Calculations on Ti<sub>3</sub>Cu<sub>4</sub> (I4/mmm, tetragonal) (+2% equibiaxial strain in (001), other strain components zero) with r²SCAN (remark: without LO-TO splitting) yield a top zone-centre optical mode of 305 cm^-1. Calculations on In<sub>4</sub>NAs<sub>3</sub> (Pmm2, orthorhombic) (in the In<sub>4</sub>NP<sub>3</sub> lattice) with r²SCAN (remark: without LO-TO splitting) yield a top zone-centre optical mode of 520 cm^-1. With PBEsol, we obtain for AlB<sub>3</sub>NAs<sub>3</sub> (Pm, monoclinic) (remark: without LO-TO splitting) a top zone-centre optical mode of 965 cm^-1. With PBEsol, we obtain for Ti<sub>2</sub>Se<sub>3</sub> (R-3c, rhombohedral) (remark: without LO-TO splitting) a top zone-centre optical mode of 310 cm^-1. With SevenNet-l3i5 (machine-learned potential), we obtain for KB<sub>2</sub>TaO<sub>6</sub> (R-3, rhombohedral) (remark: without LO-TO splitting) a top zone-centre optical mode of 1195 cm^-1. Calculations on Sc<sub>2</sub>S<sub>3</sub> (R-3, rhombohedral) (P = 1.5 GPa) with r²SCAN (remark: without LO-TO splitting) yield a top zone-centre optical mode of 362 cm^-1. Calculations on CaAg<sub>4</sub>P<sub>2</sub> (Cmmm, orthorhombic) (-0.8% isotropic strain within the (001) plane) with HSE06 (remark: without LO-TO splitting) yield a top zone-centre optical mode of 425 cm^-1. Calculations on Mg<sub>2</sub>YSbO<sub>6</sub> (R-3, rhombohedral) with SevenNet-l3i5 (machine-learned potential) (remark: without LO-TO splitting) yield a top zone-centre optical mode of 662 cm^-1. In experiments on unstrained LaRhGe3 (body-centred tetragonal, non-centrosymmetric, I4mm), the highest zone-centre phonon is 267.1 cm⁻¹ (single crystal, 10 K, Raman scattering). Calculations on LaRhGe3 (I4mm) (on the lattice of LaCoGe3) with r²SCAN (remark: without LO-TO splitting) yield a top zone-centre optical mode of 284 cm^-1. With LDA, we obtain for ZrTe<sub>2</sub> (P6<sub>3</sub>mc, hexagonal) (remark: without LO-TO splitting) a top zone-centre optical mode of 226 cm^-1. Calculations on Mn<sub>3</sub>Al<sub>2</sub>Sn (P-3m1, trigonal) with MACE-MPA-0 (machine-learned potential) (remark: without LO-TO splitting) yield a top zone-centre optical mode of 269 cm^-1. With PET-OMat-S (machine-learned potential), we obtain for SrPb5S6 (C2/m) (remark: without LO-TO splitting) a top zone-centre optical mode of 227 cm^-1. Calculations on SrSn<sub>5</sub> (P6/mmm, hexagonal) (in the SrIn<sub>5</sub> lattice) with HSE06 (remark: without LO-TO splitting) yield a top zone-centre optical mode of 141 cm^-1. With rVV10, we obtain for MgNbVO<sub>2</sub>F<sub>8</sub> (Cm, monoclinic) (remark: without LO-TO splitting) a top zone-centre optical mode of 1065 cm^-1. In experiments on unstrained TiO2 (rutile, P42/mnm), the highest zone-centre phonon is 826 cm⁻¹ (Raman). Calculations on TiO<sub>2</sub> (C2/m, monoclinic) (in the HfO<sub>2</sub> lattice) with HSE06 (remark: without LO-TO splitting) yield a top zone-centre optical mode of 697 cm^-1. With PET-OMat-S (machine-learned potential), we obtain for NaSbSe<sub>2</sub> (R-3m, rhombohedral) (+0.75% isotropic strain within the (11-20) plane) (remark: without LO-TO splitting) a top zone-centre optical mode of 180 cm^-1. With PBEsol, we obtain for Al<sub>3</sub>P<sub>2</sub>As (Imm2, orthorhombic) (remark: without LO-TO splitting) a top zone-centre optical mode of 432 cm^-1. Calculations on CaLaAsS (R3m, rhombohedral) with PET-OMAD-S (machine-learned potential) (remark: without LO-TO splitting) yield a top zone-centre optical mode of 215 cm^-1. With r²SCAN, we obtain for CsLaS<sub>2</sub> (P6<sub>3</sub>/mmc, hexagonal) (remark: without LO-TO splitting) a top zone-centre optical mode of 267 cm^-1. Calculations on MoPt<sub>2</sub>Au<sub>2</sub> (P-3m1, trigonal) (-1% [1-100] uniaxial strain) with PBEsol (remark: without LO-TO splitting) yield a top zone-centre optical mode of 230 cm^-1. Calculations on ordered Sc<sub>0.5</sub>In<sub>0.25</sub>Al<sub>0.25</sub>N (Pm, monoclinic) (+1% [010] uniaxial strain) with r²SCAN (remark: without LO-TO splitting) yield a top zone-centre optical mode of 674 cm^-1. Calculations on ordered In<sub>0.8</sub>Ga<sub>0.2</sub>As<sub>0.2</sub>Sb<sub>0.8</sub> (Imm2, orthorhombic) (P = 6 GPa) with BEEF-vdW (remark: without LO-TO splitting) yield a top zone-centre optical mode of 222 cm^-1. Calculations on LuTaO4 (P2/c) (+0.8% uniaxial strain along [010]) with HSE06 (remark: without LO-TO splitting) yield a top zone-centre optical mode of 831 cm^-1. Calculations on XeF2 (I4/mmm) with PET-OMAD-S+D3(BJ) (machine-learned potential) (remark: without LO-TO splitting) yield a top zone-centre optical mode of 486 cm^-1. With SevenNet-l3i5 (machine-learned potential), we obtain for Zn3SeC3 (P-6m2) (remark: without LO-TO splitting) a top zone-centre optical mode of 1769 cm^-1. Calculations on CuAl2-type Ta<sub>2</sub>Ni (-2% isotropic strain within the (100) plane) with PBEsol (remark: without LO-TO splitting) yield a top zone-centre optical mode of 373 cm^-1. Calculations on PbCl<sub>4</sub> (I-42m, tetragonal) (P = 3 GPa) with PET-OMat-S+D3(BJ) (machine-learned potential) (remark: without LO-TO splitting) yield a top zone-centre optical mode of 336 cm^-1. Calculations on HfIn<sub>2</sub>Al (I-4m2, tetragonal) with SevenNet-0 (machine-learned potential) (remark: without LO-TO splitting) yield a top zone-centre optical mode of 204 cm^-1. Measurements on unstrained RuO2 (rutile, P42/mnm) find a highest zone-centre phonon of 716 cm⁻¹ (single crystal, B2g, highest of Raman-active modes only, Raman scattering). Calculations on rutile RuO<sub>2</sub> (+3% equibiaxial strain in (110), other strain components zero) with SevenNet-l3i5 (machine-learned potential) (remark: without LO-TO splitting) yield a top zone-centre optical mode of 533 cm^-1. With LDA, we obtain for TiGe<sub>2</sub> (I4/mmm, tetragonal) (remark: without LO-TO splitting) a top zone-centre optical mode of 204 cm^-1. Calculations on ordered ZnSe<sub>0.8</sub>Te<sub>0.2</sub> (R3m, rhombohedral) with SevenNet-0 (machine-learned potential) (remark: without LO-TO splitting) yield a top zone-centre optical mode of 209 cm^-1. Calculations on NaAlS2 (R-3m) with PBEsol (remark: doubtful; without LO-TO splitting) yield a top zone-centre optical mode of 439 cm^-1.